Within PBE+D3(BJ), ordered In0.125Ga0.125Al0.75As [P1, #1] (remark: doubtful: it includes the strain energy of another functional's geometry) is found to have an energy of mixing from GaAl3As4 and InAl3As4 in the Cc structure of 1.648 meV/atom.

A (1 0 0) slab of magnesium cobalt oxide MgCoO2 [Pmn2_1, #31] (9.8 Å slab) was studied in DFT (PBE) (remark: not the ground state), where its ionization potential equals 3.94 eV.

Within DFT (PBEsol), a (0 0 1) slab of nickel silicide NiSi [Pmmn, #59] (9.4 Å slab) is found to have a mean distance to the nearest neighbour of 2.337 Å, a distance between the film's outermost nuclei of 7.870 Å and a shortest distance between two atoms of 2.336 Å.

the sodium yttrium indium sulfide Na3YIn2S6 [C2/m, #12] was studied in DFT (r2SCAN) (remark: doubtful), where its electron effective mass equals 0.61 m_e.

Within DFT (PBEsol), VMoC [I-4m2] is found to have a density of states within about 0.2 eV of the Fermi level of 0.701 states/eV per atom, a shear modulus (Hill average) of 132.3 GPa, a Young's modulus (Hill average) of 333.3 GPa, an elastic constant C11 of 579.5 GPa, an elastic constant C12 of 115.9 GPa and an elastic constant C13 of 135.7 GPa.

ScBiO2Se [Cmcm, #63] was studied in DFT (PBE) (remark: doubtful: it includes the strain energy of another functional's geometry), where its energy of mixing from Bi2O2Se and Sc2O2Se in the I4/mmm structure equals 34.57 meV/atom.

Within AM05, lithium at the mercury position in Zn2HgSeTe2 [I-4m2, #119] (1 in every 5 substituted) (remark: doubtful: it includes the strain energy of another functional's geometry) is found to have a substitution energy of -0.80 eV.

Within DFT (PBEsol), ordered Ga0.5Al0.5N [R3m, #160] is found to have a lattice constant a of 3.139 Å, a lattice constant c of 15.37 Å, a density of 4.738 g/cm³, a mean distance to the nearest neighbour of 1.905 Å and a mean distance from Ga to its 4 nearest neighbours of 1.941 Å.

Gallium at the cadmium position in wurtzite CdTe (with 5.56% gallium) was studied in DFT (PBEsol), where its calculated widest gap near the Fermi level equals 0.502 eV and its calculated gap between filled and empty levels equals 0.000 eV. As measured, CdTe (P63mc) has a band gap of 1.47 eV (film, UV-Vis absorption).

Within SevenNet-l3i5 (machine-learned potential), the tantalum titanium vanadium oxide Ta2TiVO8 [Cm, #8] is found to have a bulk modulus of 154 GPa.

An ultrathin sheet of MnPtSeS3 was studied in DFT-LDA (remark: doubtful), where its electron affinity equals 5.92 eV.

Within DFT (r2SCAN), RbLaS2 [R-3m] is found to have a lattice constant a of 4.317 Å and a lattice constant c of 22.97 Å. As measured, RbLaS2 (R-3m) has a = 4.296 Å (X-ray diffraction).